Calculations on AcAlCl6 [R3] with HSE06 yield a calculated least direct gap of 6.33 eV.
Experimentally, Ni2Si (Pnma) has a density of 7.4 g/cm³ (300 K). With r2SCAN, we obtain for hexagonal Ni2Si [P-62m, hexagonal] a density of 7.51 g/cm³, an energy above competing phases of -43 meV/atom, a cohesive energy of 5.18 eV/atom and a states at Fermi level of 0.30 per eV per atom.
With r2SCAN+U+rVV10, we obtain for tetragonal FeKBr4 [I-42m, tetragonal] an energy of formation of -1.1 eV/atom.
In experiments on KPO3 (Pnma), the volume is 17.11 Å³/atom (diffraction). With r2SCAN, we obtain for rhombohedral KPO3 [R3m, rhombohedral] a volume of 16 Å³/atom.